{"compound": "trigonal W2MoVTe8", "space_group": "No. 156", "system": "+0.75% biaxial strain in the (0001) plane", "method": "rev-vdW-DF2", "largest spin moment on one atom [μB]": 0.790, "energy relative to the unstrained cell [meV/atom]": 1.190, "mean in-plane stress, positive in tension [GPa]": 1.006}
{"compound": "rhombohedral TlUF6", "space_group": "No. 148", "method": "HSE06", "largest spin moment on one atom [μB]": 1.075}
{"compound": "monoclinic NiAlCl6", "space_group": "No. 12", "system": "+1.5% biaxial strain in the (100) plane", "method": "HSE06", "largest spin moment on one atom [μB]": 0.990}
{"compound": "hexagonal TlErS2", "space_group": "No. 194", "method": "HISS", "largest spin moment on one atom [μB]": 2.787}
{"compound": "tetragonal Ba2IrScO6", "space_group": "No. 123", "system": "P4/mmm order with 67% unlike pairs", "method": "HSE06", "largest spin moment on one atom [μB]": 1.149}
{"compound": "orthorhombic rubidium tetrafluoromanganate(II) (Rb2MnF4)", "space_group": "No. 69", "method": "LDA", "largest spin moment on one atom [μB]": 4.081}
{"compound": "C6H14Cl4CoSb2", "space_group": "P21/c", "method": "HSE06+D3", "largest spin moment on one atom [μB]": 2.648}
{"compound": "CuMnO2", "space_group": "P-1", "system": "-1% biaxial strain in the (001) plane", "measured": "unstrained CuMnO2 (triclinic, magnetically ordered, P-1): ordered moment = 3.05 μB (powder, for Mn, earlier neutron diffraction)", "method": "SCAN", "largest spin moment on one atom [μB]": 3.650}
{"compound": "rhombohedral NdMgPO", "space_group": "No. 166", "system": "-0.8% biaxial strain in the (11-20) plane", "method": "PBEsol", "largest spin moment on one atom [μB]": 2.842, "energy relative to the unstrained cell [meV/atom]": 1.191, "mean in-plane stress, positive in tension [GPa]": -1.189}
{"compound": "monoclinic copper niobate (CuNb2O6)", "space_group": "No. 12", "method": "mBJ", "remark": "not the ground state", "largest spin moment on one atom [μB]": 0.832}
{"compound": "triclinic C14H16Cu2N8S4", "space_group": "No. 2", "system": "at 0.5 GPa", "method": "rVV10", "largest spin moment on one atom [μB]": 0.449}
{"compound": "orthorhombic Lu2FeAs2", "space_group": "No. 36", "method": "PBE", "largest spin moment on one atom [μB]": 1.670}